First-principles data

Formula, Symmetry, System, observed, Method, Remark, Average electron effective mass [m_e]
stannic oxide (SnO2), #154, -, SnO2 (P42/mnm): electron mass 0.3 m_e (density-of-states), RPBE+D3, -, 0.34
cubic perovskite LAO, -, "+2% strain along [110], no Poisson relaxation", -, GGA-PBE, -, 0.60
In2AlB3N6, P-6, -, -, r²SCAN+rVV10, -, 0.63
Pb2MoWO8, #82, "-3% strain along [110], no Poisson relaxation", -, GGA-PBE, doubtful, 1.27
stishovite (silicon dioxide), #136, -, "SiO2 (amorphous): electron mass 0.5 m_e (film, tunnelling effective mass, thermally grown thin oxide, Fowler-Nordheim tunnelling)", r²SCAN, -, 0.44
MgZnO2, #156, -, -, mBJ, -, 0.43
K5NaTe3, #189, -, -, GGA-PBE, -, 0.24
W2Se3Te, -, "2D form, in-plane strain: +1.6%, biaxial", -, r²SCAN+SOC, -, 0.38
Y6ScInN8, #12, "(001) biaxial strain, ε∥ = +2%, ε⊥ = 0", -, GGA-PBEsol, -, 0.29
orthorhombic chromium orthovanadate, #63, "-1.5% strain along [001], no Poisson relaxation", -, SCAN, -, 1.10
Sc2In3AlN6, #69, -, -, GGA-PBE, -, 0.12
In6P5As, #21, "(001) biaxial strain, ε∥ = +2.4%, ε⊥ = 0", -, r²SCAN+D3(BJ), -, 0.04
IF3, Cmc21, -, -, revTPSS, -, 2.79
YScAlInN4, #8, -, -, DFT-LDA, -, 0.40
Sr2ZrTiO6, #123, -, -, GGA-PBE, doubtful, 0.70
Ca2Mg2OF6, #59, +2% biaxial strain parallel to (001), -, GGA-PBEsol, -, 0.50
Sn2S3Se, -, 2D form, -, GGA-PBEsol, -, 0.35
BiGaO3, #194, -, -, mBJ, -, 0.41
W3MoO12, #99, at 12 GPa, -, GGA-PBEsol, doubtful, 0.22
cadmium thiogallate (CdGa2S4), #227, keeping the CdAl2S4 lattice, "unstrained CdGa2S4 (I-4): electron mass 0.21 m_e (single crystal, along c, 10 K, analysis of measured exciton spectra)", DFT-LDA, -, 0.53
3R-ScCuO2, -, at 1.5 GPa, -, mBJ, -, 0.83
Sc3InGa2N6, #8, +1.5% biaxial strain parallel to (001), -, r²SCAN+rVV10, -, 0.51
GeSiO4, #69, at 12 GPa, -, GLLB-SC, -, 0.64
ZrSi2O6, #21, "[001], [100] shear strain component = +1.5%", -, GGA-PBE, -, 0.64